Task: estimate the LAK result for α-SnS (space group Pnma, no. 62) (+2% isotropic strain within the (100) plane).
Answer: E_strained − E_unstrained 4.221 meV/atom and avg. in-plane stress (+ = tension) 1.092 GPa

Q: What does GGA-PBEsol give for Ca2HfVSb4 (space group P2/m, no. 10)?
A: The D(E) averaged from about 0.2 eV below to about 0.2 eV above EF is 0.575 states/eV per atom, the spin polarisation near the Fermi level is 60.38 %, the Voigt–Reuss–Hill shear modulus is 26.74 GPa, the Young's modulus (Voigt–Reuss–Hill average) is 69.71 GPa, the highest spin magnetic moment among all atomic sites is 1.725 Bohr magnetons and the VRH Poisson's ratio is 0.304.

Q: What does r²SCAN give for Zn5STe4 (space group Imm2, no. 44)?
A: The volume per atom is 26.6 Å³/atom.

Q: What does SevenNet-l3i5 (machine-learned potential) give for Nb8In (space group Fmmm, no. 69)?
A: The bulk elastic modulus is 162 GPa.

Q: What does OFR2 give for CuYIn (space group P63/mmc, no. 194)?
A: The calculated bandgap energy is 0.00 eV.

Q: What does r²SCAN+D3(BJ) give for kesterite Cu2ZnSnSe4 (+1.5% shear deformation between [110] and [001])?
A: The E_strained − E_unstrained is 0.605 meV/atom and the tangential stress is 0.569 GPa.

Q: What does rSCAN give for B2 RuAl (space group Pm-3m, no. 221) (+1% isotropic strain within the (110) plane)?
A: The D(E) averaged from about 0.2 eV below to about 0.2 eV above EF is 0.778 states/eV per atom and the Fermi velocity averaged over the Fermi surface is 5.670 10⁵ m/s.

Q: What does r²SCAN give for CaZnSi2N4 (space group I-4)?
A: The lattice parameter a is 4.848 Å, the c-axis lattice parameter is 7.636 Å, the mass per unit volume is 4.028 g/cm3 and the average nearest-neighbor distance is 1.863 Å.

Task: estimate the r²SCAN result for CsKGaCl5 (space group Imm2, no. 44).
Answer: calculated bandgap energy 4.04 eV

Task: estimate the MACE-MPA-0 (machine-learned potential) result for LaAuS2 (space group Pmma, no. 51) (remark: without LO-TO splitting).
Answer: highest-frequency Γ mode without LO–TO splitting 342 cm⁻¹

Task: estimate the r²SCAN result for Ba3W2O9 (space group R-3m).
Answer: volume per atom 14.2 Å³/atom
In experiments on Ba3W2O9 (R-3c), the volume is 14.80 Å³/atom (diffraction).

Q: What does LDA give for quaternary Heusler CrFeCoGe?
A: The formation energy is -0.14 eV atom⁻¹.

Q: What does PBEsol+SOC give for CaLaYZn (space group I4/mmm)?
A: The D(E) averaged from about 0.2 eV below to about 0.2 eV above EF is 1.217 states/eV per atom.

Task: estimate the PBEsol+D3(BJ) result for RbKLi2Se2 (space group P4mm, no. 99).
Answer: formation energy -1.38 eV atom⁻¹

Task: estimate the GGA-PBEsol result for CdCN2 (space group R-3m, no. 166) (+4.5% shear deformation between [0001] and [11-20]) (remark: without LO-TO splitting).
Answer: highest-frequency Γ mode without LO–TO splitting 2050 cm⁻¹

Task: estimate the GGA-PBEsol result for Ta2Mo (space group P-3m1, no. 164) (remark: without LO-TO splitting).
Answer: highest-frequency Γ mode without LO–TO splitting 216 cm⁻¹

Task: estimate the r²SCAN+rVV10 result for TaVGe (space group P4/nmm, no. 129).
Answer: D(E) averaged from about 0.2 eV below to about 0.2 eV above EF 0.552 states/eV per atom

Task: estimate the LDA result for Ca2TiGeO6 (space group Fm-3m, no. 225) (remark: without LO-TO splitting).
Answer: highest-frequency Γ mode without LO–TO splitting 924 cm⁻¹

Q: What does optB88-vdW give for LuBr2Cl (space group P1, no. 1)?
A: The bulk elastic modulus is 13 GPa.

Q: What does r²SCAN give for ZnO2 (space group Pa-3, no. 205) (+1% isotropic strain within the (110) plane)?
A: The calculated Eg (direct) is 2.973 eV.

Q: What does r²SCAN give for Ca2LaY (space group P4mm, no. 99)?
A: The volume per atom is 39.1 Å³/atom.

Q: What does optB88-vdW give for MoF3 (space group C2/m) (remark: doubtful: it includes the strain energy of another functional's geometry)?
A: The formation energy is -2.41 eV atom⁻¹.

Q: What does HSE give for 4H-ZnS (space group P63mc) (-0.5% uniaxial strain along [0001])?
A: The calculated Eg (direct) is 3.323 eV, the E_strained − E_unstrained is 0.180 meV/atom and the σ_uniaxial (tensile > 0) is -1.119 GPa.
In the lab, unstrained ZnS (4H, P63mc) shows a band gap of 3.85 eV.

Q: What does MN12-SX give for CuNb2Sb3 (space group P-4m2, no. 115) (uniaxial ε_[001] = +1.5%, ε⊥ = 0)?
A: The D(E) averaged from about 0.2 eV below to about 0.2 eV above EF is 0.401 states/eV per atom.

Q: What does GGA-PBEsol give for Ta2AlCo5 (space group C222, no. 21)?
A: The volume per atom is 12.2 Å³/atom.

Task: estimate the PET-MAD-S 1.6 (machine-learned potential) result for K2TeBr4 (space group I4/mmm, no. 139).
Answer: volume per atom 36.1 Å³/atom

Task: estimate the MACE-MPA-0 (machine-learned potential) result for TiCo2ZnGe2 (space group P-3m1, no. 164).
Answer: formation energy -0.28 eV atom⁻¹

Task: estimate the r²SCAN result for Sr3ZnN2O (space group P4/mmm, no. 123).
Answer: isotropic average of the lattice thermal conductivity tensor at 300 K 5.766 W m-1 K-1, 300 K lattice thermal conductivity (LTC) transverse to the c axis 5.870 W m-1 K-1, lattice thermal conductivity κL along c at 300 K 5.559 W m-1 K-1 and average lattice thermal conductivity of the isotopically pure crystal at 300 K 5.867 W m-1 K-1

Q: What does r²SCAN+SOC give for Ta2WCN2 (space group Pm, no. 6) (in the Ta2NbCN2 lattice)?
A: The D(E) averaged from about 0.2 eV below to about 0.2 eV above EF is 0.139 states/eV per atom.

Task: estimate the r²SCAN result for CaAlGa3O7 (space group P1, no. 1).
Answer: formation energy -2.56 eV atom⁻¹

Task: estimate the HSE result for ZnPd5Al4 (space group P4/mmm, no. 123).
Answer: D(E) averaged from about 0.2 eV below to about 0.2 eV above EF 0.267 states/eV per atom

Task: estimate the AK13 result for Sc2YN3 (space group P21/m) (remark: doubtful).
Answer: mean electronic dielectric constant ε∞ 9.323 and direction-averaged n(0) 3.053